First-principles data

With BLYP, we obtain for Cs$_{2}$ZnGe$_{3}$Te$_{8}$ [P2$_{1}$2$_{1}$2$_{1}$, #19] (remark: it relaxed far from the starting structure) a mean atomic volume of 49 Å³/atom. Experimentally, it has a volume of 35.86 Å³/atom (293 K, diffraction).